| Compound | Symmetry | System | expt. | Method | Remark | Result |
|---|---|---|---|---|---|---|
| Al2CuAg | Pmm2 | under uniaxial strain of +4.5% in the [001] direction | - | PW91 | - | density of electronic states g(E) within roughly 0.2 eV on either side of the Fermi level 0.263 states/eV per atom; average vF 8.465 10⁵ m/s |
| InCu3 | P-3m1 | - | - | PET-OMAD-S (machine-learned potential) | - | atomic volume 14.4 A^3/atom |
| PtRu | P-6m2 | at a pressure of 8 GPa | - | TPSS | - | density of electronic states g(E) within roughly 0.2 eV on either side of the Fermi level 1.295 states/eV per atom; average vF 3.796 10⁵ m/s |
| IrNiGeSi | Pm | - | - | DFT (PBEsol) | - | atomic volume 13.7 A^3/atom |
| TiOF2 | P4/mmm | at a pressure of 3 GPa | - | DFT (LDA) | - | atomic volume 13.3 A^3/atom |
| alpha′-InAg3 | Pm-3m | +1.5% equibiaxial strain in (110), other strain components zero | - | RPBE | - | density of electronic states g(E) within roughly 0.2 eV on either side of the Fermi level 0.293 states/eV per atom; average vF 12.33 10⁵ m/s |
| 1T-PtTe2 | - | - | - | rev-vdW-DF2 | - | density of electronic states g(E) within roughly 0.2 eV on either side of the Fermi level 0.436 states/eV per atom; average vF 5.753 10⁵ m/s; G_VRH 34.69 GPa; Hill-averaged Young's modulus 87.56 GPa; elastic constant C11 150.9 GPa; elastic constant C12 50.66 GPa |
| BiCrO3 | Pnma | - | BiCrO3 (C2/c): ordered moment 2.55 μB (for Cr, by neutron diffraction) | DFT (r2SCAN) | - | largest atomic spin magnetic moment 2.820 Bohr magnetons |
| PbFCl-type ZrOS | - | (001) biaxial strain, ε = -1% | - | DFT (PBE) | - | ΔE vs. the undeformed cell 2.948 meV atom⁻¹; mean biaxial stress (tension positive) -3.264 GPa |
| CdI2-type MgI2 | - | - | - | PBE+D3(BJ) | without LO-TO splitting | ω_max(Γ) 267 cm⁻¹ |
| AsNbS4 | - | 2D sheet | - | DFT (r2SCAN) | doubtful: it includes the strain energy of another functional's geometry | ΔHf -0.43 eV per atom |
| Cr4C3N | Pm-3m | at the lattice parameters of Nb4C3N | - | DFT (PBEsol) | - | mean nearest-neighbour distance 2.216 angstrom; mean distance d_avg of the 6 nearest atoms from the Cr site 2.216 angstrom |